Simulation summary

Ba2YNbO6 (Fm-3m)
functional: HSE06
calculated direct gap Eg^dir: 4.50 eV
bandgap calculated with spin–orbit coupling (SOC): 4.48 eV
experimental value: band gap 3.8 eV (powder, diffuse reflectance)

Ca2Au3In (Fmmm)
functional: r2SCAN
width of the hyperbolic frequency range: 0.61 eV
⟨ε2^inter⟩ (800–2500 nm): 25

Cs2HgTiS4 (Fddd)
functional: r²SCAN+rVV10 shifted to the HSE06 gap
refractive index n along [100] at λ = 589 nm: 2.29
n (E ∥ b, λ = 589 nm): 2.18
refractive index at 589 nm for light polarized along c: 2.15

ZrPd5Zn4 (P4/mmm)
functional: r2SCAN
plasma energy ħω_p: 5.27 eV
rms band velocity at the Fermi level: 6.51 ×10⁵ m/s
ρ·λ: 12.4 ×10⁻¹⁶ Ω m²
min. plasma freq.: 4.41 eV
ħω_p (max): 5.65 eV
ρ0λ along the best axis: 10.2 ×10⁻¹⁶ Ω m²

La4PTeSe2 (P2/m)
functional: r²SCAN+rVV10
remark: metallic, and in good metals electrons carry most of the heat
Pugh's ratio B/G: 1.87
longitudinal sound velocity vL: 4.43 km s⁻¹
transverse acoustic velocity: 2.48 km s⁻¹
mean sound speed: 2.76 km s⁻¹
Debye temperature TD: 266 K
lower limit of lattice thermal conductivity: 0.55 W/(m·K)

Pd7Ag4Au (P-1)
functional: r2SCAN
E_form: -0.1 eV/atom

CePdSn (Pnma)
functional: r2SCAN
ħω_p (intraband, unscreened): 2.10 eV
smallest principal Drude plasma energy ħω_p: 1.90 eV
lowest bulk plasmon energy: 13.01 eV
solar energy absorption of an opaque layer: 50 %
visible transmittance T_vis at a film thickness of 10 nm: 31 %
width of the hyperbolic frequency range: 0.00 eV

TiW6Cr (P4/mmm)
functional: r2SCAN
electronic density of states at the Fermi level N(EF): 0.38 per eV per atom

HfMnIr2 (Pmmm)
functional: r2SCAN
magnetization M: 0.0 μ_B/atom

Mg2RuB6 (Pbam)
functional: r2SCAN
Ru-4d N(EF) per eV per Ru atom: 0.57
B-2p N(EF) per eV per B atom: 0.25

YAgSeS (Cmm2)
functional: r2SCAN
calculated band-gap energy: 1.3 eV

V5Ru4Rh (P4/mmm)
functional: r2SCAN
rhodium site moment: 0.39 μB